First-principles data

Q: What does MS-B86bl give for cinnabar-type HgO?
A: The volume is 19.8 Å³ per atom.
In the lab, HgO (Imm2) shows a volume of 16.13 Å³/atom (diffraction).

Q: What does SevenNet-l3i5 (machine-learned potential) give for CuGaSe2 (No. 115)?
A: The volume is 22.6 Å³ per atom.
As measured, CuGaSe2 (I-42d) has a volume of 21.76 Å³/atom (293 K, diffraction).

Task: estimate the MS-B86bl result for zinc blende CuO (uniaxial [110] strain of -2.4%).
Answer: volume 11.4 Å³ per atom
When unstrained CuO (C2/c) is measured, the volume is 10.13 Å³/atom (diffraction).

Task: estimate the PBEsol result for Bi2SnO5 (No. 36).
Answer: volume 15.5 Å³ per atom

Task: estimate the HSE12s result for HfZrZnN (No. 12).
Answer: volume 15.9 Å³ per atom

Task: estimate the rev-vdW-DF2 result for ZrPdIn2 (No. 123).
Answer: volume 19.9 Å³ per atom

Task: estimate the SevenNet-l3i5 (machine-learned potential) result for MgLiCuSnS4 (No. 82) ((001)-plane biaxial strain: +3%).
Answer: volume 22.3 Å³ per atom

Q: What does rev-vdW-DF2 give for HfZrCGe (No. 187)?
A: The volume is 16.1 Å³ per atom.

Task: estimate the SCAN+rVV10 result for Al2BAs3 (I-4m2) (-0.75% biaxial strain in the (001) plane).
Answer: volume 19.3 Å³ per atom

Task: estimate the SOGGA11 result for LiAg2SbS4 (No. 82) (uniaxial [110] strain of +0.5%).
Answer: volume 25.8 Å³ per atom

Q: What does HISS give for VAu (No. 129) (remark: doubtful: the cell isn't fully relaxed)?
A: The volume is 16.6 Å³ per atom.

Q: What does PET-OMAD-S (machine-learned potential) give for Cs2ZnCl2Br2 (I4/mmm)?
A: The volume is 31.9 Å³ per atom.

Task: estimate the MACE-MPA-0 (machine-learned potential) result for Cd2ZnS2Te (No. 44).
Answer: volume 27.3 Å³ per atom

Task: estimate the SevenNet-l3i5 (machine-learned potential) result for CaSnSe2 (P4/mmm).
Answer: volume 27.3 Å³ per atom

Task: estimate the r²SCAN result for Cd2ZnO3 (Cc).
Answer: volume 14.6 Å³ per atom

Q: What does PBEsol give for AgCd2GaTe4 (I-42m) (+0.5% biaxial strain in the (001) plane)?
A: The volume is 32.1 Å³ per atom.

Task: estimate the PBEsol result for RhNiIn2 (No. 225).
Answer: volume 15.7 Å³ per atom

Q: What does r²SCAN give for LaCuGa2 (No. 166)?
A: The volume is 20.8 Å³ per atom.

Q: What does MACE-MPA-0 (machine-learned potential) give for Mg3Hf2TiIr3Al3 (No. 44)?
A: The volume is 16.2 Å³ per atom.

Q: What does r²SCAN+rVV10 give for TeSe2 (No. 166)?
A: The volume is 28.0 Å³ per atom.

Q: What does PET-OMat-S (machine-learned potential) give for GaAl2Sb3 (No. 119) (pressure: 0.5 GPa)?
A: The volume is 29.9 Å³ per atom.

Q: What does HSE06 give for ordered Cd0.25Zn0.75S0.75Te0.25 (No. 156)?
A: The volume is 23.5 Å³ per atom.

Q: What does MACE-MPA-0 (machine-learned potential) give for ordered Na0.25K0.75Br (No. 65)?
A: The volume is 35.2 Å³ per atom.

Q: What does SCAN+rVV10 give for Ba2Ir2AgRhB4 (No. 21)?
A: The volume is 17.4 Å³ per atom.